| crystal | symmetry | case | expt. | functional | remark | volume [Å³ per atom] |
|---|---|---|---|---|---|---|
| HfZrSe2Te2 | P-3m1 | - | - | SCAN+rVV10 | - | 27.9 |
| In2AlGaP3As | Cm | - | - | MACE-MPA-0+D3(BJ) (machine-learned potential) | - | 23.6 |
| Na3Ba3AsSb2 | P-62m | - | - | rVV10 | - | 34.2 |
| Ga2Al2BAs5 | R3m | - | - | PET-OMat-S (machine-learned potential) | - | 21.7 |
| Sr2TaNO3 | Cmcm | -3.6% biaxial strain in the (010) plane | - | MACE-MPA-0 (machine-learned potential) | - | 14.5 |
| Ga2Al2P3Sb | Cmm2 | - | - | HSE06 hybrid DFT | - | 22.4 |
| Sc3Hf2ZrP6 | C2/m | - | - | vdW-DF3-opt2 | - | 18.1 |
| ScTe (scandium telluride) | P63/mmc | - | volume 24.71 Å³/atom (293 K, diffraction) | TM | - | 24.7 |
| SrCaS4 | P2/c | - | - | SOGGA | - | 23.5 |
| α-B | - | +1.5% uniaxial strain along [11-20] | unstrained B (R-3m): volume 7.32 Å³/atom (diffraction) | r2SCAN meta-GGA | - | 7.3 |
| Ti3VC2Ge2 | P3m1 | - | - | DFT-LDA | - | 12.3 |
| Ti2CuB2 (titanium copper boride) | Cmmm | - | - | PET-OMAD-S (machine-learned potential) | - | 10.6 |
| BaTaNbO6 | Cm | +1.5% uniaxial strain along [001] | - | PET-MAD-S 1.6+D3(BJ) (machine-learned potential) | - | 15.6 |
| LuY2Cu | P4/mmm | - | - | r2SCAN meta-GGA | - | 26.3 |
| CdMgZn3S2Te3 | Cm | - | - | SOGGA | - | 25.9 |
| SrSiF | R-3m | - | - | DFT-LDA | - | 19.0 |
| L10 MnAl | - | - | - | HSE06 hybrid DFT | doubtful | 15.2 |
| intermetallic AuSn | Fm-3m | - | AuSn (P63/mmc): volume 22.35 Å³/atom (diffraction) | HISS | - | 23.0 |
| Zr2GaC (zirconium gallium carbide) | C2/m | - | - | r2SCAN meta-GGA | - | 16.9 |
| SrSnO2 (strontium tin oxide) | Pmmn | - | - | DFT (PBEsol) | - | 20.4 |
| La2OSeF2 | R-3m | - | - | r2SCAN+rVV10 | - | 18.3 |
| Ga3Al2AsSb4 | Imm2 | -1.5% uniaxial strain along [010] | - | r2SCAN-L | - | 27.6 |
| Sn3Si4Ge2C3 | Cm | - | - | HSE06 hybrid DFT | - | 18.4 |
| intermetallic MoCu3 | Fm-3m | - | - | SevenNet-0 (machine-learned potential) | - | 12.9 |